| Crystal | Symmetry | System | Functional | Remark | Result | lab value |
|---|---|---|---|---|---|---|
| monoclinic ordered Hf₀.₂₅Ti₀.₇₅NBr | Pm | - | HSE06+D3(BJ) | - | volume 16.0 Å³/atom | - |
| CoPdNi4 | P3m1 | +2.4% uniaxial strain along [11-20] | PET-OMat-S (machine-learned potential) | without LO-TO splitting | highest zone-center phonon 286 cm-1 | - |
| monoclinic SnPt₂Se₆ | C2/m | - | r²SCAN+rVV10 | - | bulk modulus 42 GPa | - |
| hexagonal LaFI₂ | P6₃/mmc | - | rVV10 | - | electron effective mass 1.60 m_e | - |
| tetragonal ScSi₂TaO₈ | I4̄ | - | r²SCAN+rVV10 | - | volume 9.3 Å³/atom | - |
| trigonal ordered TiMoS₂.₅Te₁.₅ | P3m1 | [11̄00] axis strained by +2.25%, remaining dimensions unchanged | r²SCAN+D3(BJ) | - | density of states within about 0.4 eV of the Fermi level 0.377 states/eV per atom; energy relative to the unstrained cell 3.742 meV/atom; uniaxial stress, positive in tension 2.743 GPa | - |
| monoclinic ordered Cs₀.₅K₀.₅HS | Pm | - | r2SCAN meta-GGA | - | shortest distance from S to its first shell of neighbours 1.344 Å; longest distance from S to its first shell of neighbours 1.345 Å | - |
| cubic HfCo₄Pt | F4̄3m | - | LAK | doubtful: it includes the strain energy of another functional's geometry | formation energy -0.32 eV/atom | - |
| monoclinic ordered GaP₀.₂Sb₀.₈ | Cm | - | HSE06 hybrid DFT | doubtful: it includes the strain energy of another functional's geometry | formation energy -0.27 eV/atom | - |
| tetragonal PdCu₄ | I4/m | +2.25% axial strain in the [001] direction | MACE-MPA-0 (machine-learned potential) | without LO-TO splitting | highest zone-center phonon 205 cm-1 | - |
| tetragonal ordered Ba₀.₂₅Sr₀.₇₅NiSi | I4mm | - | r2SCAN meta-GGA | - | density of states within about 0.4 eV of the Fermi level 0.649 states/eV per atom; highest zone-centre vibration of the computed cell 359.1 cm⁻¹; energy of mixing from BaNiSi and SrNiSi in the P4/nmm structure 0.810 meV/atom | - |
| KRbZnSe2 | Ima2 | - | N12 | doubtful | hole mass (harmonic mean over directions) 1.592 m_e | - |
| tetragonal Sc₃CoIn₂ | P4/mmm | +2.4% (110) biaxial strain, out-of-plane dimension fixed | HSE06 hybrid DFT | - | magnetic moment 0.12 μB/atom | - |
| AlIn5N6 | R3 | - | DFT-LDA | - | formation energy -0.44 eV/atom | - |
| tetragonal TiPt₃ | I4/mmm | - | PET-MAD-S 1.6 (machine-learned potential) | - | volume 15.2 Å³/atom | TiPt3 (P-3m1): volume 14.61 Å³/atom (diffraction) |
| monoclinic Pd₂P₄S₁₁O | P2 | - | r2SCAN meta-GGA | - | mean distance from O to its nearest neighbour 1.650 Å; mean distance from S to its nearest neighbour 2.035 Å | - |